{"formula": "hexagonal NiSe", "sg": "P6₃/mmc", "xc": "rSCAN", "volume per atom [Å3/atom]": 15, "experimental value": "volume 15.55 Å³/atom (diffraction)"}
{"formula": "RuSi₂", "sg": "Fm3̄m", "xc": "PBE", "DOS within ~0.2 eV of EF [states/eV per atom]": 0.771}
{"formula": "Na₄Br₃Cl", "sg": "Pm3̄m", "case": "external pressure of 0.5 GPa", "xc": "HSE06", "computed min. direct gap [eV]": 5.580}
{"formula": "tetragonal perovskite TiPbO₃", "xc": "LDA (VWN)", "computed band-gap energy [eV]": 1.9}